* 3R-zirconium(II) chloride (R3m): vdW-DF3-opt2 lattice constant a 3.378 Å, lattice constant c 19.218 Å [observed: a = 3.382, c = 19.38 Å (diffraction)]